We ran DFT-HSE06 on HfSe3 (P21/m, #11) and found that its theoretical least direct gap is 1.00 eV and its theoretical band gap with spin-orbit coupling is 0.47 eV. In experiments on it, the optical gap is 1.02 eV (ZrSe3 type, diffuse reflectance spectroscopy). We ran HSE06+D3 on ScInS3 (Cmc21, #36) and found that its theoretical least direct gap is 2.75 eV, its density is 3.80 g/cm³ and its energy above competing phases is 50 meV/atom. We ran r2SCAN+U on GaMoO4 (I41md) and found that its theoretical least direct gap is 2.22 eV. When Ag3PS4 (Pmn21, #31) is calculated with DFT-HSE06, the theoretical least direct gap is 2.24 eV and the theoretical band gap with spin-orbit coupling is 2.24 eV. When Ag3PS4 (Pmn21) is measured, the optical gap is 2.43 eV (at room temperature, by diffuse reflectance).